Simulation summary

At the HSE06 hybrid DFT level, Ga2ZnCuSi3BN8 (space group Pc) shows a volume per atom of 9.7 Å^3/atom.
In experiments on Zn4B6O13 (I-43m), the volume is 9.07 Å³/atom (80 K, diffraction). At the HSE06 hybrid DFT level, Zn4B6O13 (space group I-43m) shows a volume per atom of 9.1 Å^3/atom.
At the r²SCAN+rVV10 level, anti-Ruddlesden-Popper Sr4Sb2O shows a volume per atom of 30.2 Å^3/atom.
At the r²SCAN+rVV10 level, Zr2Hf2CsN5 (space group P6_3/mmc) shows a volume per atom of 14.0 Å^3/atom.
According to DFT (PBEsol), Pb4Au3CoY4 (space group P-43m) has a volume per atom of 24.7 Å^3/atom.
According to r2SCAN meta-GGA, V4Mn3Co (space group Im-3m) has a volume per atom of 12.4 Å^3/atom.
At the r²SCAN+rVV10 level, AlLiTe2 (space group Pna2_1) shows a volume per atom of 29.8 Å^3/atom.
At the HSE06 hybrid DFT level, AlScY2O6 (space group P2_1/c) shows a volume per atom of 11.2 Å^3/atom.
According to r2SCAN meta-GGA, SnRhMg2 (space group P6_3/mmc) has a volume per atom of 19.2 Å^3/atom.
At the HSE06 hybrid DFT level, Tl2ScInO4 (space group P2/m) shows a volume per atom of 15.1 Å^3/atom.
At the r2SCAN meta-GGA level, AlCdCe3S7 (space group P6_3) shows a volume per atom of 23.1 Å^3/atom.
At the r2SCAN meta-GGA level, CoTe3 (space group P21/c) shows a volume per atom of 24.6 Å^3/atom.
According to r²SCAN+U, LiMnP3O9 (space group P212121) has a volume per atom of 11.5 Å^3/atom.
According to r2SCAN meta-GGA, Bi2Ca5SrBaSiO6 (space group Fmm2) has a volume per atom of 20.8 Å^3/atom.
At the r2SCAN meta-GGA level, Al38VN39 (space group P31m) shows a volume per atom of 10.5 Å^3/atom.
In experiments on Cr4Rb2O13 (P21/c), the volume is 16.96 Å³/atom (diffraction). According to r2SCAN meta-GGA, Cr4Rb2O13 (space group P2_1/c) has a volume per atom of 16.9 Å^3/atom.
At the r2SCAN meta-GGA level, Pt4Ir4Rb4Ge3SiAs4 (space group C2) shows a volume per atom of 23.1 Å^3/atom.
According to r²SCAN+rVV10, LiNaSiB3 (space group P-3m1) has a volume per atom of 13.8 Å^3/atom.
According to r2SCAN meta-GGA, MnFe3AuN4 (space group R3m) has a volume per atom of 11.7 Å^3/atom.
According to r²SCAN+U, Bi2Mg8O11 (space group P2) has a volume per atom of 11.4 Å^3/atom.
At the r²SCANh level, IrSn7TiGa15O40 (space group P1) shows a volume per atom of 11.9 Å^3/atom.
At the r2SCAN meta-GGA level, Al2Sc2S2F7 (space group I4/mmm) shows a volume per atom of 14.1 Å^3/atom.
At the HSE06 hybrid DFT level, RuCa26C27Se9 (space group P3m1) shows a volume per atom of 18.8 Å^3/atom.
At the r2SCAN meta-GGA level, Hf3TaO6 (space group Cmm2) shows a volume per atom of 10.8 Å^3/atom.